First-principles data

Crystal; Symmetry; Functional; Computed band-gap energy [eV]; lab value
BaCoOS; Cmcm; DFT-HSE06; 3.12; band gap 1.3 eV (single crystal, 295 K, optical conductivity from reflectance)
LiF; P-6m2; DFT-r2SCAN; 9.00; LiF (rock salt, Fm-3m): band gap 13.7 eV (mostly low-temperature values)
K2Na2SiSe4; Ibam, #72; r²SCAN+rVV10; 2.23; -
Lu4Bi2O9; C2/m, #12; DFT-HSE06; 3.89; -
KTaTeO6; Imma, #74; r²SCANh; 4.11; -
AuGaI4; I-4, #82; DFT-HSE06; 2.97; -
Na3LaBi2; P-3m1, #164; DFT-HSE06; 0.85; -
Ca2Rh3ZnP4; P-4m2, #115; DFT-r2SCAN; 0.00; -
YTaO4; I4_1/amd, #141; DFT-HSE06; 6.05; YTaO4 (phase not stated): optical gap 5.2 eV (luminescence excitation spectrum)
MgNiF5; C2/c, #15; r²SCAN+U; 1.50; -
NaHTe; P2_1/m, #11; DFT-r2SCAN; 2.51; -
KCdInP2; I-4m2, #119; DFT-HSE06; 0.98; -